Simulation summary

Calculations on PtPd2Tl (space group #12) with GGA-PBEsol yield an atomic volume of 16.2 Å³/atom.
With r²SCAN, we obtain for ScRhNiIn (space group F-43m) an atomic volume of 15.9 Å³/atom.
With HSEsol, we obtain for Rh2In2Sn (space group #164) (-3% isotropic strain within the (0001) plane) an atomic volume of 17.9 Å³/atom.
Calculations on β-elemental tin (ε_[100] = -2.4%, uniaxial) with GGA-PBEsol yield an atomic volume of 26.9 Å³/atom. In experiments on unstrained Sn (I41/amd), the volume is 27.06 Å³/atom (298 K, diffraction).
With HISS+SOC, we obtain for ZrCu2Ga (space group #225) (ε_[111] = -0.75%, uniaxial) an atomic volume of 14.8 Å³/atom.
With GGA-PBEsol, we obtain for PdRh2Pt (space group #119) an atomic volume of 14.1 Å³/atom.
Calculations on Ga2PAs (space group Pmc21) with PET-OMat-S (machine-learned potential) yield an atomic volume of 22.3 Å³/atom.
With r2SCAN+rVV10, we obtain for CoI3 (space group #148) (under 6 GPa pressure) an atomic volume of 26.1 Å³/atom.
With TM, we obtain for Sr3InO (space group #221) an atomic volume of 27.9 Å³/atom.
Calculations on RbReCl6 (space group R-3) (-1% biaxial strain in the (10-10) plane) with SevenNet-0 (machine-learned potential) yield an atomic volume of 30.2 Å³/atom.
Calculations on Ge2N2O (space group #36) with r²SCAN yield an atomic volume of 13.8 Å³/atom. In experiments on it, the volume is 13.68 Å³/atom (diffraction).
Calculations on In2Ga3Al2P7 (space group #160) with GGA-PBEsol yield an atomic volume of 21.7 Å³/atom.